Na3Hg2 (P42/mnm): calculated and measured properties

Volume: calculated: r2SCAN 27.48 Å³/atom; PBE 28.46 Å³/atom | measured: 28.31 Å³/atom (diffraction); 27.57 Å³/atom (193 K, diffraction)
Density: calculated: PBE 5.41 g/cm³; r2SCAN 5.68 g/cm³ | measured: 5.66 g/cm³ (Na3Hg2 type, X-ray density from lattice parameters)
Formation energy: calculated: r2SCAN -0.23 eV/atom; PBE -0.228 eV/atom | measured: -96 kJ/mol, or -0.2 eV/atom (formation enthalpy, 298 K)